First-principles data

compound, symmetry, case, measured, theory, remark, calculated band-gap energy [eV]
YCu2Sn2, P4/nmm, -2% biaxial strain in the (001) plane, -, r2SCAN, -, 0.00
Zr2VAl3, R-3m, magnetic moments reversed on every other (10-11) plane, -, HSE06, -, 0.00
MnHfF6, R-3, -, -, HSE06, -, 5.82
ScIn2YN4, Pmm2, -, -, WC, -, 0.83
HfSbTe4, P-3m1, C2/m order with 0% unlike pairs, -, rev-vdW-DF2, -, 0.00
PVO4, Cmcm, -, -, PBEsol, -, 0.00
ZnIn2GeO6, R3, uniaxial [0001] strain of -2.4%, -, GW (G0W0 from r2SCAN), -, 3.38
C18H4Cl4As4S4, P-1, at a pressure of 0.5 GPa, -, RS-DDH, -, 2.00
LaSc3As4Se4, Pm, +1.5% biaxial strain in the (010) plane, -, M06, -, 1.08
GdNaS2, R-3m, -, "GdNaS2 (R-3m): band gap 3.76 eV (doped, band edge in photoluminescence excitation)", revPBE0, "doubtful: the k-points may have missed a band edge, or a crossing of bands", 3.76
Ba4SiF4, C2/m, -, -, HSE06, -, 0.00
CdSe, Fm-3m, -, CdSe (hexagonal (α)): band gap 1.7 eV (direct), HSE06, doubtful, 0.38
Ti4AlSn, P-6m2, -, -, vdW-DF3-opt1, -, 0.00
VPtGa, P63/mmc, -, -, LDA, not the ground state; doubtful, 0.00
Cs2CaCd2Te4, C2/m, -, -, PBEsol, -, 1.52
Nd2S2Te, I4/mmm, -, -, HSE06, -, 1.09
C8H18N4O6, P21/c, at 1 GPa, -, HSE06+D3(BJ), -, 5.17
PbMn2Cl6, P-31m, uniaxial [0001] strain of +2%, -, HSE06, -, 4.09
MoAu5, P2/m, (001) in-plane biaxial strain of -0.8%, -, HSE06, -, 0.00
CaCu5-type YCo5, -, uniaxial [11-20] strain of +1.5%, -, PBEsol, -, 0.00
TaNb3Au8, Immm, -, -, HISS, -, 0.00
LaPt2Ni, P4/mmm, -, -, r2SCAN+SOC, -, 0.00
SiBiSe3, R-3, -, -, HSE06+D3, doubtful: two programs disagree under rev-vdW-DF2, 1.47
YbFeIn2, Cmcm, -, -, HSE06, -, 0.00